Simulation summary

cubic Pr3SnC [Pm-3m, cubic] was studied in r2SCAN (remark: 4f levels left out), where its calculated bandgap equals 0.0 eV.

orthorhombic Sr2WO5 [Pnma, orthorhombic] was studied in HSE06, where its calculated bandgap equals 4.4 eV. Experimentally, Sr2WO5 (Pna21) has a band gap of 4.0 eV (powder, UV-vis diffuse reflectance).